MS2 run on In2Te (space group P-3m1) finished: computed band gap = 0.0 eV
HSE06 run on KMgBi (space group P4/nmm), at 8 GPa finished: computed band gap = 1.8 eV [measured: KMgBi (P4/nmm) at ambient pressure: band gap = 0.02 eV (single crystal, 5.2 K, scanning tunnelling spectroscopy)]
PBE0 run on SiO2 (space group C2), +1.5% uniaxial strain along [100], other dimensions held finished: computed band gap = 8.3 eV [measured: unstrained SiO2 (amorphous): band gap = 8.9 eV (approximate)]
HSE12s run on Li4TiS4 (space group I-42m) finished: computed band gap = 3.6 eV
GLLB-SC run on SiSn (space group P63mc) finished: computed band gap = 0.9 eV
HSE06 run on HgPbZn₃S₃Te₂ (space group Cm) finished: computed band gap = 1.8 eV
HSE06 run on ZrRuAl (space group Cmcm) finished: computed band gap = 0.0 eV
MS1 run on MgGe₂ (space group R3̄m) finished: computed band gap = 0.0 eV
HSE06 run on MgO (magnesium oxide) (space group P3m1) finished: computed band gap = 5.2 eV [measured: MgO (Fm-3m): band gap = 7.6 eV]
PBEsol run on BaB2HfO6 (space group R-3), +2% uniaxial strain along [11-20], other dimensions held finished: computed band gap = 4.6 eV
r2SCAN+D3(BJ)-ATM+SOC run on Hf₂GeN₄ (space group I4̄2d), -1.2% [001] uniaxial strain finished: computed band gap = 2.1 eV
HSEsol run on AlP (aluminum phosphide) (space group P4₂/mnm) finished: computed band gap = 2.4 eV [measured: AlP (zincblende, F-43m): band gap = 2.45 eV (298 K, indirect)]
r²SCAN run on Fe₇Ga (space group I4/mmm) finished: computed band gap = 0.0 eV
HSE06 run on Sc₃C₂ (space group P3̄m1), at 5 GPa finished: computed band gap = 0.0 eV
HSEsol run on Sc₂C (discandium carbide) (space group P6₃mc) finished: computed band gap = 0.0 eV
optB86b-vdW run on TiV₂C₂ (space group Immm) finished: computed band gap = 0.0 eV
r2SCAN+D3(BJ)+SOC run on Sb4O2S2TeSe (space group Cm), +2% uniaxial strain along [010], other dimensions held finished: computed band gap = 1.0 eV
WC run on LaPt₃ (space group Pm3̄m) finished: computed band gap = 0.0 eV
LAK run on TiNbCo4Al2 (space group Pmm2) finished: computed band gap = 0.0 eV
PBEsol run on MgCu2SiS2Se2 (space group Fmm2) finished: computed band gap = 1.2 eV
HISS run on MgCd₂Sn₂Te₅ (space group I4̄m2) finished: computed band gap = 0.6 eV
r2SCAN+SOC run on Ti₄Cd (space group Fmmm) finished: computed band gap = 0.0 eV
PBEsol run on SbInO₃ (space group Pna2₁) finished: computed band gap = 2.4 eV
DSH run on Hg₃SbI₃ (space group Pm) finished: computed band gap = 1.2 eV
HSE12 run on CdZn₂SeTe₂ (space group I4̄m2) finished: computed band gap = 2.0 eV
LDA run on NaRhTe₂ (space group R3̄m) finished: computed band gap = 0.2 eV
HSE06 run on BiSeO (space group I4/mmm) finished: computed band gap = 1.1 eV
HISS run on ramsdellite-type titanium dioxide, at 5 GPa finished: computed band gap = 5.0 eV [measured: TiO2 (phase not stated) at ambient pressure: band gap = 3.2 eV (bulk)]
HSE03 run on In2Ga2N3As (space group Pmm2) finished: computed band gap = 0.0 eV
HSE06 run on BSi₂P (space group I4̄2d), at 8 GPa finished: computed band gap = 0.9 eV
HSE06 run on Mg3CdTe4 (space group P-43m) finished: computed band gap = 2.7 eV [measured: Mg3CdTe4 (alloy, F-43m): band gap = 2.8 eV (film)]
r2SCAN+D3(BJ) run on LuAlNb₂O₈ (space group Cm) finished: computed band gap = 3.6 eV